First-principles data

orthorhombic Hg3 Mg2 Se1 Te4 in #71 was studied in r²SCAN, where its theoretical bandgap energy equals 0.00 eV.
Within rigid-ion Morse (force field), cubic Mg6 O8 Ti1 in #225 (+2% uniaxial strain along [001]) (remark: without LO-TO splitting) is found to have a maximum zone-center phonon frequency (no LO-TO splitting) of 776 cm^-1.
Ta6Te3S in Amm2 (at 2 GPa) was studied in vdW-DF (remark: doubtful), where its near-Fermi-level density of states (DOS, window half-width ≈ 0.2 eV) equals 0.608 states/eV per atom.
Within r2SCAN+rVV10, orthorhombic Pt1 Ta3 in #65 (at 8 GPa) is found to have a volume per atom of 16.6 Å³ per atom.
Within r2SCAN-L, rhombohedral As1 B2 P1 in #160 (+2.4% biaxial strain in the (10-10) plane) is found to have a volume per atom of 13.2 Å³ per atom.
Within r²SCAN, orthorhombic Al1 Mg2 Si2 in #71 is found to have a volume per atom of 17.9 Å³ per atom.
tetragonal Au2 Ba4 C1 N1 Rh2 in #139 was studied in MACE-MPA-0 (machine-learned potential), where its formation enthalpy equals -0.41 eV/atom.
Within r2SCAN+rVV10, triclinic F5 O2 Pd1 in #1 (at 0.5 GPa) is found to have a theoretical bandgap energy of 0.00 eV.
Within SevenNet-l3i5 (machine-learned potential), NiAs-type vanadium monosulfide in #194 is found to have a volume per atom of 13.3 Å³ per atom. Measurements on VS (P63/mmc) find a volume of 14.21 Å³/atom (diffraction).
Within evGW@r2SCAN, α-PbO2-type GeO2 in Pbcn is found to have a theoretical Eg (direct) of 5.187 eV. As measured, GeO2 (rutile, P42/mnm) has a band gap of 4.6 eV.
Within LDA, MgZn2O3 in I-4m2 (+1% biaxial strain in the (110) plane) is found to have a strain-induced change in total energy of 0.708 meV per atom and a half-trace of the in-plane stress tensor (compression negative) of 0.961 GPa.
trigonal lithium hexafluorohafnate in #149 was studied in LDA (remark: doubtful: it includes the strain energy of another functional's geometry), where its formation enthalpy equals -3.58 eV/atom.
Within PBEsol, Hg2Ge2PAs3 in C2 (-1% biaxial strain in the (001) plane) is found to have a volume per atom of 24.1 Å³ per atom.
Within rev-vdW-DF2, triclinic Ga4 S3 Te1 in #1 is found to have a lattice constant a of 3.751 Å, a b of 6.449 Å, a unit-cell parameter c of 8.326 Å, a crystallographic density Dx of 4.290 g/cm3 and an average nearest-neighbor distance ⟨dNN⟩ of 2.401 Å.
2H-CuGaO2 in P63/mmc (+2% uniaxial strain along [0001]) was studied in r2SCAN0, where its theoretical bandgap energy equals 3.32 eV. Experimentally, unstrained CuGaO2 (delafossite) has an optical gap of 3.6 eV (direct absorption edge).
Within HSE06, Pb4SSeTe2 in Pmmm is found to have a lattice constant a of 4.462 Å, a b of 6.323 Å, a unit-cell parameter c of 8.937 Å, a crystallographic density Dx of 7.870 g/cm3 and an average nearest-neighbor distance ⟨dNN⟩ of 3.138 Å.
Within r²SCAN, hexagonal Al1 Cd4 Ga1 Pd2 in #187 (-1.2% biaxial strain in the (0001) plane) (remark: doubtful) is found to have a strain-induced change in total energy of 3.508 meV per atom.
trigonal F6 Ge1 Ir1 in #147 was studied in r²SCAN, where its formation enthalpy equals -1.91 eV/atom.
rhombohedral Ni4 Pd2 Pt1 in #160 (no spin) was studied in PBEsol, where its volume per atom equals 12.4 Å³ per atom.
Within PET-OMat-S (machine-learned potential), MgZn3S3Te in P3m1 is found to have a volume per atom of 23.2 Å³ per atom.
gamma-trititanium pentoxide was studied in r²SCAN, where its volume per atom equals 10.6 Å³ per atom. As measured, it has a volume of 10.68 Å³/atom (300 K, diffraction).
monoclinic As2 S3 Sb4 Te1 in #8 (-0.8% uniaxial strain along [010]) was studied in rev-vdW-DF2, where its volume per atom equals 25.9 Å³ per atom.
Within RPA@r2SCAN, orthorhombic Al1 Hf2 Si2 in #71 is found to have a formation enthalpy of -0.57 eV/atom.
tetragonal Ce2 Ir3 Pd1 Si4 in #115 was studied in r²SCAN, where its spin polarization P close to the Fermi level equals 28.27 % and its largest on-site spin moment equals 0.697 μ_B.